{"formula": "Hf2TiTe6", "case": "Ti_Te^{0} (next to 3 Hf) in a sheet, 27-atom simulation cell", "xc": "rev-vdW-DF2", "density of states within about 0.4 eV of the Fermi level [states/eV per atom]": 0.658}
{"formula": "AgZnGa", "case": "(11-20)-oriented film, thickness ≈ 9 Å, Cu substituted for the outermost Ag", "xc": "PBEsol", "mean distance to the nearest neighbour [Å]": 2.524, "height between the outermost atoms [Å]": 7.380, "distance from a replaced site to the nearest atom of the rest of the film [Å]": 2.427}
{"formula": "Rb2CaMgSb2", "sg": "P-4m2", "xc": "r2SCAN", "lattice constant a [Å]": 5.122, "lattice constant c [Å]": 8.566}
{"formula": "Ca3AuSn3Ge2", "sg": "P31m", "case": "Na substituting for Ca, 1 in 9", "xc": "r2SCAN", "density of states within about 0.4 eV of the Fermi level [states/eV per atom]": 0.365}
{"formula": "CaCl2-type platinum dioxide", "case": "(110) surface plane, 6.4 Å thin film", "xc": "BLYP", "remark": "doubtful: it includes the strain energy of another functional's geometry", "surface energy [J/m2]": 0.92}
{"formula": "tetragonal Mg5Pd4Sn", "sg": "#123", "case": "(110) surface plane, 4.4 Å thin film", "xc": "PBEsol", "surface energy [J/m2]": 1.07}
{"formula": "monoclinic TiMnS4", "sg": "#10", "case": "isolated sheet, 2 monolayers", "xc": "r2SCAN+rVV10", "net moment [μB/atom]": 0.50}
{"formula": "Ca2Co5Ge4", "sg": "C2/m", "xc": "PET-OMat-S (machine-learned potential)", "elastic Debye temperature [K]": 356.2}
{"formula": "cubic Nb2VMo", "sg": "#216", "xc": "r2SCAN", "density of states within about 0.2 eV of the Fermi level [states/eV per atom]": 1.171, "mean Fermi velocity [10⁵ m/s]": 4.979}
{"formula": "monoclinic AgHg2GaSe3S", "sg": "#8", "xc": "PBEsol", "bulk modulus [GPa]": 56}
{"formula": "B20 nickel monosilicide", "sg": "#198", "case": "Co_Si, substituted fraction x = 1/16", "xc": "r2SCAN", "substitution energy [eV]": -1.11}
{"formula": "cubic Cr4AlTe8", "sg": "#216", "case": "(001) surface plane, 5.5 Å thin film", "xc": "PBEsol", "net moment [μB/atom]": 0.85}
{"formula": "monoclinic Sr2ScRuO6", "sg": "#12", "measured": "Sr2ScRuO6 (P21/c): ordered moment = 1.97 μB (for Ru, 3 K, neutron powder diffraction)", "xc": "HSE06", "remark": "not the ground state", "computed widest gap near the Fermi level [eV]": 1.930, "computed gap between filled and empty levels [eV]": 1.930, "largest spin moment on one atom [μB]": 1.853}
{"formula": "UNI", "sg": "P4/nmm", "xc": "rVV10+SOC", "largest spin moment on one atom [μB]": 1.686, "largest orbital moment on one atom, in size [μB]": 1.797}
{"formula": "Sc2CrIr5B2", "sg": "P4/mbm", "case": "V substituting for Cr, 1 in 4", "xc": "N12", "remark": "doubtful: it includes the strain energy of another functional's geometry", "substitution energy [eV]": -1.01}
{"formula": "triclinic Mo4S4Se3Te", "sg": "#1", "case": "I_S (site 1 of 4), substituted fraction x = 1/8", "xc": "r2SCAN+D3(BJ)", "substitution energy [eV]": 1.88}